formula	symmetry	theory	B0 [GPa]	observed
K2C4N4IBr	C2/m	r²SCAN	12	-
GeSi2C2Sn	I-4m2	PET-OMat-S (machine-learned potential)	113	-
AlGa3Ca	I4mm	SevenNet-0 (machine-learned potential)	49	-
WZ aluminum arsenide	-	r²SCAN	76	AlAs (F-43m): bulk modulus = 74 GPa (X-ray diffraction in a diamond anvil cell)
HfIr5Al4	P4/mmm	SevenNet-0 (machine-learned potential)	224	-
ordered TaAs0.5P0.5	R3m	MACE-MPA-0 (machine-learned potential)	184	-
ordered Ge0.25Si0.75	Fmm2	PET-OMAD-S (machine-learned potential)	76	-
Mg5NiO6	C2/m	rigid-ion Morse (force field)	172	-